DFT results

r2SCAN meta-GGA predicts that Pb5Bi2S8 in C2/m has a volume of 27 Å³/atom.
r2SCAN meta-GGA gives Nb₁₆O in P4/mmm (nonmagnetic calculation) a volume of 17 Å³/atom.
GGA-PBEsol predicts that θ-TaN has a volume of 11 Å³/atom. Experimentally, it has a volume of 10.78 Å³/atom (diffraction).
HSE06 hybrid DFT predicts that InMg₂CuSe₄ in Pmn2₁ has a volume of 26 Å³/atom.
r²SCAN+rVV10 predicts that Ag3CdSbSi2Se5 in P1 (no spin) has a volume of 26 Å³/atom.
r2SCAN meta-GGA gives ordered Hf₀.₅Zr₀.₅Rh in Cmcm a volume of 18 Å³/atom.
r²SCAN+rVV10 predicts that InHg₃I₄ in Cmcm has a volume of 38 Å³/atom.
r2SCAN meta-GGA gives GaLaGe in P3m1 a volume of 24 Å³/atom.